According to AM05, VHfZrNbO8 (#82) (at 6 GPa) has a maximum site-projected spin moment of 1.416 Bohr magnetons. According to r2SCAN, Cr3Fe9O16 (#25) has a maximum site-projected spin moment of 4.040 Bohr magnetons. At the r2SCAN level, BaAgVF7 (#5) shows a maximum site-projected spin moment of 1.070 Bohr magnetons. At the PBE+U level, CaFe2Si4O12 (#5) shows a maximum site-projected spin moment of 4.350 Bohr magnetons. At the PBEsol level, NaGdSSe (#160) shows a maximum site-projected spin moment of 6.774 Bohr magnetons. According to PW91, MnCo3PbGa3 (#146) (-2% biaxial strain in the (0001) plane) has a maximum site-projected spin moment of 3.015 Bohr magnetons. At the rev-vdW-DF2 level, MnPbCl6 (#146) (on the lattice of MnGeCl6) shows a maximum site-projected spin moment of 2.767 Bohr magnetons. At the PBEsol level, ilmenite-type SnMnO3 (at 2.5 GPa) shows a maximum site-projected spin moment of 3.978 Bohr magnetons. At the PBE+U level, GdAu4B (#191) shows a maximum site-projected spin moment of 7.010 Bohr magnetons. According to r2SCAN, Rb4Fe2O5 (#15) has a maximum site-projected spin moment of 3.840 Bohr magnetons. According to PBE, LuV4Sn2 (#58) has a maximum site-projected spin moment of 0.540 Bohr magnetons. According to PBE, a two-dimensional structure of NiI2 has a maximum site-projected spin moment of 1.288 Bohr magnetons. According to PBE+U, Mn2V2Ta2O9 (#165) has a maximum site-projected spin moment of 4.590 Bohr magnetons. According to r2SCAN+rVV10, Cr2OSeI2 (#25) (on the lattice of Cr2OSI2) has a maximum site-projected spin moment of 3.171 Bohr magnetons. According to r2SCAN, Cr2GeO4F2 (Pnma) (remark: not the ground state) has a maximum site-projected spin moment of 2.389 Bohr magnetons. According to PBE, EuAl4 (#139) has a maximum site-projected spin moment of 6.542 Bohr magnetons. According to PBE+U, EuGa4Al8 (#139) has a maximum site-projected spin moment of 6.730 Bohr magnetons. According to PBE+U, AlBiFe2O6 (#146) (on the lattice of TiBiFe2O6) has a maximum site-projected spin moment of 4.128 Bohr magnetons. At the r2SCAN level, KCrSe2 (#166) shows a maximum site-projected spin moment of 3.212 Bohr magnetons. According to PBEsol, HfMoN2F2 (#115) (on the lattice of HfZrN2F2) has a maximum site-projected spin moment of 1.619 Bohr magnetons. According to PBEsol, KFeTe2 (#15) (-1.5% biaxial strain in the (010) plane) has a maximum site-projected spin moment of 2.808 Bohr magnetons. According to HSE06@PBE, Li2IrO3 (#12) has a maximum site-projected spin moment of 0.551 Bohr magnetons. When Li2IrO3 (Fddd) is measured, the ordered moment is 0.47 μB (for Ir, for a moment that rotates on an ellipse, at 5.6 K, by neutron diffraction, on a powder). At the vdW-DF2 level, LiLa2RuO6 (P21/c) (-2.25% biaxial strain in the (010) plane, other dimensions held) shows a maximum site-projected spin moment of 1.778 Bohr magnetons. As measured, unstrained LiLa2RuO6 (P21/c) has an ordered moment of 2.2 μB (powder, for Ru, neutron diffraction). At the HSE06 level, Ba2RuTaO6 (#123) shows a maximum site-projected spin moment of 0.795 Bohr magnetons.